{"formula": "tetragonal MnSi3W4", "sg": "I4/mcm, tetragonal", "xc": "DFT-r2SCAN", "energy of formation [eV/atom]": -0.21}
{"formula": "rhombohedral H6RuTl3", "sg": "R-3m, rhombohedral", "xc": "DFT-r2SCAN", "energy of formation [eV/atom]": 0.23}
{"formula": "YCoSn", "sg": "P4/nmm", "xc": "DFT-r2SCAN", "largest atomic moment [μB]": 1.61, "magnetisation [T]": 0.00, "size of the spin polarisation at Fermi level [%]": 0.00, "lead of parallel spins over the best other order [meV per magnetic atom]": -33}
{"formula": "tetragonal lithium thiogallate", "sg": "I-42d, tetragonal", "xc": "r²SCANh", "energy of formation [eV/atom]": -1.22}
{"formula": "ZrTiGe2N5", "sg": "P3m1", "xc": "DFT-r2SCAN", "energy of formation [eV/atom]": -0.89}
{"formula": "LiMnGa2O4(OH)6", "sg": "P31m", "xc": "DFT-r2SCAN", "net moment [μB/atom]": 0.00}
{"formula": "Pb4OSe3", "sg": "Pm-3m", "case": "(211) surface", "xc": "r²SCAN+rVV10", "remark": "perhaps lowered by a distortion", "surface energy [J/m2]": 0.25}
{"formula": "triclinic CrO7Ti2", "sg": "P-1, triclinic", "xc": "r²SCAN+rVV10", "net moment [μB/atom]": 0.00}
{"formula": "GeIr2O5", "sg": "P-1", "xc": "DFT-r2SCAN", "energy of formation [eV/atom]": -0.91}
{"formula": "tetragonal AgHg2InTe4", "sg": "I-42m, tetragonal", "xc": "r²SCAN+rVV10", "density [g/cm³]": 6.91, "energy above competing phases [meV/atom]": 3, "cohesive energy [eV/atom]": 2.41, "states at Fermi level [per eV per atom]": 0.00}
{"formula": "cubic indium monotelluride", "sg": "Fm-3m, cubic", "case": "no spin", "xc": "r²SCAN+rVV10", "volume [Å³/atom]": 29.6, "observed": "InTe (Fm-3m): volume 29.22 Å³/atom (diffraction)"}
{"formula": "Fe3GaO4F4", "sg": "Pmc21", "xc": "r²SCAN+U", "bulk modulus [GPa]": 112}
{"formula": "La2FeTiAsN3", "sg": "P4/nmm", "case": "(001) surface", "xc": "DFT-r2SCAN", "ionization energy [eV]": 2.81}
{"formula": "TiMnSi4", "sg": "F222", "case": "j: 1.0, double counting: fixed, bands: pbesol, kelvin: 600", "xc": "PBEsol+DMFT at 600 K with J = 1 eV and a fixed double counting, paramagnetic", "paramagnet's gap by DMFT [eV]": 0.0, "mass enhancement by DMFT": 2.20, "electronic heat capacity coefficient γ by DMFT, per formula unit [mJ/(mol K²)]": 29.5, "paramagnet's largest lasting local moment along one axis by DMFT [μB]": 1.08, "largest instantaneous local moment along one axis by DMFT [μB]": 2.26}
{"formula": "orthorhombic FO3SnV", "sg": "Pca21, orthorhombic", "xc": "r²SCAN+rVV10", "remark": "the magnetic order is undecided", "net moment [μB/atom]": 0.33}
{"formula": "Y3CuAs2O2", "sg": "Pnma", "xc": "r²SCAN+rVV10", "density [g/cm³]": 5.85, "energy above competing phases [meV/atom]": 36, "cohesive energy [eV/atom]": 5.99}